Crystal; Space group; Case; measured; Method; Volume [Å³/atom]
Rb2Te3; Immm; -; Rb2Te3 (Pnma): volume 40.83 Å³/atom (diffraction); r2SCAN+rVV10; 39.0
Cd9Cl26LiTi4; R3; -; -; r2SCAN+U+rVV10; 24.1
B4CoNp; Pbam; spin polarization neglected; -; DFT (r2SCAN); 9.1
bismuth ferrite (BiFeO3); P2/c; -; BiFeO3 (R3c): volume 12.48 Å³/atom (diffraction); DFT (r2SCAN); 16.2
ordered Mg0.5Zn0.5S; I-42d; -; -; hybrid DFT (HSE06); 21.4
w-boron nitride; -; -; BN (F-43m): volume 5.91 Å³/atom (diffraction); DFT (PBE); 6.0
CuF6Fe; P21/c; -; -; DFT (r2SCAN); 12.3
CsLuSe2; R-3m; -; -; DFT (r2SCAN); 31.2
Mo5O14Cl2; Pc; -; -; r2SCAN+rVV10; 14.8
KTaCl6; I-4; -; -; r2SCAN+rVV10; 28.7
Cs2MnS2; Ibam; -; volume 33.54 Å³/atom (diffraction); r2SCAN+rVV10; 31.9
Se2TeTh; P21/m; -; -; r2SCAN+rVV10; 30.8
Sr2LaBiO6; P21/c; -; -; DFT (r2SCAN); 15.9
lutetium cobaltite (LuCoO3); Cmcm; -; LuCoO3 (Pnma): volume 10.01 Å³/atom (diffraction); r2SCAN+U; 9.8
Cs3Rb3S2Se; P-62m; -; -; r2SCAN+rVV10; 37.5
AlLuRu2; Fm-3m; -; -; DFT (r2SCAN); 15.7
Ba2BiLuO6; I4/m; -; -; DFT (r2SCAN); 15.5
rubidium strontium fluoride (RbSrF3); R-3; -; -; hybrid DFT (HSE06); 22.2
LiBeAs; R-3m; -; LiBeAs (P4/nmm): volume 14.57 Å³/atom (diffraction); DFT (r2SCAN); 14.8
Al3MoO6; R-3; -; -; r2SCAN+U; 9.3
lithium orthogermanate (Li4GeO4); P-43m; -; Li4GeO4 (Cmcm): volume 9.60 Å³/atom (diffraction); DFT (r2SCAN); 9.0
RuRh; P-6m2; -; -; DFT (r2SCAN); 13.6
Gd2Th3C; R-3m; -; -; DFT (r2SCAN); 29.2
AgAlHgI6; Fdd2; -; -; r2SCAN+D4; 40.4
Cl2H3N; R3m; -; -; r2SCAN+D4; 12.2
Cl11Fr7Ni2; C2/m; -; -; r2SCAN+U; 37.1
CsPrTe2; R-3m; -; -; DFT (PBE); 43.0
Ir6PaZr; P4/mmm; -; -; DFT (r2SCAN); 16.1
Heusler AlRu2Ta; Fm-3m; -; -; DFT (PBE); 14.8
CaMn3O6; R3; -; CaMn3O6 (P21/c): volume 10.85 Å³/atom (diffraction); r2SCAN+U; 10.8
Bi2Ir3PbZr3; Imm2; -; -; DFT (r2SCAN); 22.3
B2CoCr3; Fmm2; -; -; DFT (r2SCAN); 9.0